[HSE06] B-Nb2O5 (space group C2/c): calculated lowest direct bandgap = 4.22 eV [observed: Nb2O5 (orthorhombic T-phase, Pbam): band gap 3.42 eV (powder, UV-vis spectroscopy)]
[HSE06] CuBiRaS₃ (space group P4/nmm, #129): calculated energy gap = 0.05 eV
[r2SCAN] CuH₂F₄ (space group P2₁/c, #14): net magnetic moment μ = 0.00 Bohr magnetons per atom
[PBE] α-HgNa₃: cell volume per atom = 31.4 Å3/atom
[r2SCAN] SnMn₄V₅ (space group P4/mmm, #123): net magnetic moment μ = 0.14 Bohr magnetons per atom
[r2SCAN+rVV10] BiMg₇ (space group P-6m2, #187): ΔHf = -0.04 eV/atom
[r2SCAN+rVV10] Lu3SeSF5 (space group R3m): net magnetic moment μ = 0.00 Bohr magnetons per atom
[r2SCAN] BiPbRh₄Sb₂ (space group Pm, #6): shear modulus of elasticity = 47 GPa, Young's modulus = 124 GPa
[r2SCAN+U fit to orders, Monte Carlo] FeNiLiCl₆ (space group Pnn2, #34), transition: Néel: T_N from exchange constants fitted to spin-configuration energies = 122 K
[r2SCAN] ZrFeCsTe₃ (space group Cmcm, #63): net magnetic moment μ = 0.00 Bohr magnetons per atom
[HSE06] KAlS₂O₈ (space group P-3m1, #164): calculated lowest direct bandgap = 7.68 eV, D_calc = 2.54 g/cc, E_hull (compound itself excluded from the hull) = 28 meV/atom [observed: KAlS2O8 (P321): density 2.75 g/cm³]
[r2SCAN+rVV10] Al₂CaSe₄ (space group I-4, #82): D_calc = 3.76 g/cc, E_hull (compound itself excluded from the hull) = 50 meV/atom, atomisation energy per atom = 4.28 eV/atom
[r2SCAN] Sr2LaOsO6 (space group Pc): ΔHf = -2.65 eV/atom
[r2SCAN] Cu₆GdO₈Cl (space group Fm-3m, #225): cell volume per atom = 12.2 Å3/atom
[PBE] MnNbSb (space group F-43m, #216): D_calc = 8.07 g/cc, E_hull (compound itself excluded from the hull) = 90 meV/atom, atomisation energy per atom = 4.64 eV/atom, total DOS at the Fermi energy = 0.42 per eV per atom
[the Bethe-Salpeter equation (on r2SCAN's bands)] rocksalt BaO (space group Fm-3m, #225), gap: G0W0: BSE binding energy of the lowest singlet exciton = 0.354 eV, energy of the first bright exciton relative to the lowest singlet exciton = 202 meV, splitting between the lowest singlet and the first non-dark singlet = 202 meV, singlet–triplet energy gap ΔEST = 19.7 meV [observed: exciton binding energy 56 meV]